DFT results

r²SCAN gives orthorhombic V2Rh3 [#71] an average volume per atom of 14 Å3/atom.
HSE06 predicts that cubic K3AlF6 (under biaxial strain of +1% in the (001) plane) has an average volume per atom of 16 Å3/atom.
r²SCAN+rVV10 gives monoclinic B4N2PSb [#8] (biaxially strained by -3% in the (100) plane, cell otherwise fixed) an average nearest-neighbor distance ⟨dNN⟩ of 1.616 Å, a shortest bond length from B to its first coordination sphere of 1.404 Å and a longest B bond length in the first coordination shell of 1.514 Å.
r²SCAN predicts that orthorhombic RuRh [#51] has a formation enthalpy of 0.0 eV/atom.
TM predicts that tetragonal Ti2VSn [#131] has a density of electronic states g(E) within roughly 0.4 eV on either side of the Fermi level of 1.255 states/eV per atom, a spin polarization ratio near the Fermi energy of 0.04 % and a largest on-site spin moment of 1.489 μB.
HSE06 predicts that tetragonal AuCu2GaS4 [#121] (under biaxial strain of +2% in the (001) plane) has a density of electronic states g(E) within roughly 0.2 eV on either side of the Fermi level of 0.470 states/eV per atom.
LDA predicts that cubic KBaP [#216] (remark: without LO-TO splitting) has a highest Γ-point phonon frequency of 187 1/cm.
PBEsol gives rhombohedral GdSiO [#166] an average volume per atom of 17 Å3/atom.
PBEsol gives Pb4Fe3O8Cl [P4/mmm] an average volume per atom of 14 Å3/atom. Measurements on Pb4Fe3O8Cl (P4mm) find a volume of 14.70 Å³/atom (diffraction).
TASK predicts that orthorhombic ZrPtGe [#62] (under biaxial strain of +1% in the (001) plane) has a density of electronic states g(E) within roughly 0.4 eV on either side of the Fermi level of 0.198 states/eV per atom.
rev-vdW-DF2 gives triclinic Sc2Si4O11 [#2] an electron band mass of 1.24 mₑ.
rVV10 gives hexagonal Xe [#194] (biaxially strained by -3.6% in the (0001) plane, cell otherwise fixed) a theoretical energy gap of 5.8 eV. As measured, unstrained Xe (solid, Fm-3m) has a band gap of 9.33 eV.
rVV10 gives 1T-VSe2 (pressurized to 0.5 GPa) a bulk modulus B0 of 41 GPa. Experiment gives VSe2 (1T trigonal, P-3m1) a bulk modulus of 46.5 GPa (300 K, high-pressure powder x-ray diffraction).
PBEsol predicts that orthorhombic LaCoO3 [#74] has a density of electronic states g(E) within roughly 0.2 eV on either side of the Fermi level of 0.732 states/eV per atom, a spin polarization ratio near the Fermi energy of -58.29 %, a G_VRH of 62.38 GPa, a Hill Young's modulus EH of 165.4 GPa, a largest on-site spin moment of 0.937 μB and a Poisson's ratio νH in the Hill approximation of 0.326. As measured, LaCoO3 (R-3c) has a Young's modulus of 83 GPa (ceramic) and a Poisson's ratio of 0.32 (powder, impulse excitation).
r²SCAN+rVV10 gives orthorhombic BaGa2B2O7 [#63] (remark: doubtful: it includes the strain energy of another functional's geometry) a formation enthalpy of -2.6 eV/atom.
SevenNet-0 (machine-learned potential) gives CaNi2Sb2 [I4/mmm] an average volume per atom of 20 Å3/atom.